Simulation summary

With r2SCAN+D4, we obtain for a (010)-oriented surface of Ga2AlB2P5 (Cm, No. 8) (t_film = 5.3 Å) a surface energy of 1.23 J/m².
Calculations on a (110)-oriented surface of orthorhombic platinum monogermanide (t_film = 9.4 Å) with HSE06 yield a work function of 4.73 eV.
Calculations on Sb substituting for Si in Al2SiO5 (Pnnm) (1 in 4) with MS2 (remark: doubtful: it includes the strain energy of another functional's geometry) yield a substitution energy of 6.95 eV.
Calculations on a neutral Pb-on-Te antisite (next to 3 Pb and 3 Sn) in Pb2CdSnTe4 (R3m) (32-atom cell) with r2SCAN yield a mean outward shift of the defect site's first shell of neighbours of -0.053 Å and a largest shift of a host atom of 0.084 Å.
With optB86b-vdW, we obtain for Hf2Au2In (P42/mnm) a calculated band gap of 0.00 eV.
With HSE12s, we obtain for a (101)-oriented surface of PdAg4Zn5 (P4/mmm, No. 123) (t_film = 9.1 Å) a calculated band gap of 0.00 eV.
Calculations on ordered Ag2HfS2Te0.5Se0.5 (Cm, No. 8) with HSE06 yield a mean distance from Se to its 6 nearest neighbours of 2.879 Å and a mean distance from Te to its 6 nearest neighbours of 2.994 Å.
With HISS, we obtain for a (010)-oriented surface of RhNbO4 (P2/c, No. 13) (t_film = 5.7 Å) a calculated band gap of 3.63 eV.
With HSE06, we obtain for a neutral Ca-on-Li antisite (site 2 of 2) in Li2CaPbCl6 (R3) (30-atom cell) a calculated widest gap near the Fermi level of 3.583 eV, a calculated gap between filled and empty levels of 1.399 eV, a net spin moment of the cell of 1 μB and a largest spin moment on one atom of 0.360 μB.
Calculations on Tl2Hg3Se4 (C2/c) with HSE06 yield a calculated widest gap near the Fermi level of 1.937 eV and a calculated gap between filled and empty levels of 1.937 eV. Experimentally, Tl2Hg3Se4 (C2/c) has an optical gap of 1.57 eV (at an unstated temperature).
Calculations on K2Pd3Se4 (Fmmm) with HSE06 yield a mean electron mass of 0.55 electron masses.
With HSE06, we obtain for Ta2Pt4Ni3 (C2/m) (remark: doubtful: it includes the strain energy of another functional's geometry) an energy of formation of -0.62 eV per atom.
Calculations on a thin film exposing the (0001) face of Cr3N2 (ca. 7 Å thick, outermost nitrogen exchanged for carbon) with HSE06 yield a calculated band gap of 0.00 eV.
Calculations on a (010)-oriented surface of double perovskite Ca2AlNbO6 (t_film = 8.1 Å) with HSE06 yield an ionization potential of 6.85 eV.
Calculations on ordered Cd0.25Zn0.75S0.75Se0.25 (Amm2, No. 38) with r2SCAN+D3(BJ) yield a calculated widest gap near the Fermi level of 1.654 eV and a calculated gap between filled and empty levels of 1.654 eV.
With HSE06, we obtain for Co substituting for Fe (site 1 of 4) in Sc3Fe8Ga (Cm) (1 in 24) (remark: doubtful: it includes the strain energy of another functional's geometry) a substitution energy of -0.62 eV.